Calculated properties

In experiments on KBiSe2 (R-3m), the band gap is 1.09 eV (powder, diffuse reflectance). DD-RSH-CAM with spin-orbit coupling predicts that beta-KBiSe$_2$ (after r2SCAN+rVV10 structural relaxation) has a calculated bandgap energy of 1.40 eV.

HSE06+D3 gives LiNiPO4 (Pnma) (remark: D3 may have made this false; the highest of several in any direction) an ω$_{LO}$(q → 0) of 1210 cm-1.

As measured, CaSe (Fm-3m) has a bulk modulus of 52 GPa (298 K, isothermal). optB88-vdW predicts that rock-salt CaSe (Fm-3m) has a bulk modulus B$_0$ of 52 GPa.

vdW-DF3-opt2 gives Heusler Rh2MnSn (Fm-3m) an E$_{form}$ of -0.40 eV per atom.

When PbF2 (Fm-3m) is measured, the C44 is 24.54 GPa (cubic, single crystal, 300 K). BEEF-vdW predicts that PbF$_2$ (Fm$\bar{3}$m, cubic) has a single-crystal elastic constant C33 of 96.3 GPa, a single-crystal elastic constant C44 of 19.1 GPa and a single-crystal elastic constant C66 of 19.1 GPa.

As measured, CuP2 (P21/c) has a formation enthalpy of -0.418 eV/atom (298 K). B3LYP gives CuP$_2$ (P2$_1$/c, monoclinic) an E$_{form}$ of -0.16 eV per atom.

r2SCAN+D4 gives tetragonal LiLuF$_4$ an orientation-averaged shear modulus G of 35.8 GPa, an aggregate Young's modulus of 95.5 GPa, an isotropic transverse contraction ratio of 0.332, a single-crystal elastic constant C11 of 140 GPa, a single-crystal elastic constant C12 of 60.6 GPa and a single-crystal elastic constant C13 of 69.2 GPa.

revPBE+D3 predicts that FePS$_3$ (C2/m, monoclinic) (remark: D3 may have made this false; in its own antiferromagnetic order) has a net magnetic moment μ of 0.00 μ_B/atom.

DFT-HSE06 predicts that spinel ZnCr$_2$S$_4$ has a highest phonon frequency as q → 0 including the nonanalytic term of 405 cm-1.

AM05 predicts that K2SO4 (Pnma) has a bulk modulus B$_0$ of 25 GPa.

BEEF-vdW gives MnB$_4$ (P2$_1$/c, monoclinic) an orientation-averaged shear modulus G of 240 GPa, an aggregate Young's modulus of 555 GPa, an isotropic transverse contraction ratio of 0.159, a single-crystal elastic constant C11 of 519 GPa, a single-crystal elastic constant C12 of 86.4 GPa and a single-crystal elastic constant C13 of 98.5 GPa.

PBE0 predicts that L12 Mn$_3$Ir (Pm$\bar{3}$m, cubic) has an E$_{form}$ of -0.35 eV per atom.